{"compound": "HfTiSi2", "space_group": "Pmc21", "system": "3 + 3 superlattice", "method": "CHGNet 0.3.0 (machine-learned potential)", "cell volume per atom [Å^3/atom]": 16.1}
{"compound": "tausonite (SrTiO3)", "method": "SevenNet-0 (machine-learned potential)", "cell volume per atom [Å^3/atom]": 12.3, "observed": "volume = 11.91 Å³/atom (diffraction)"}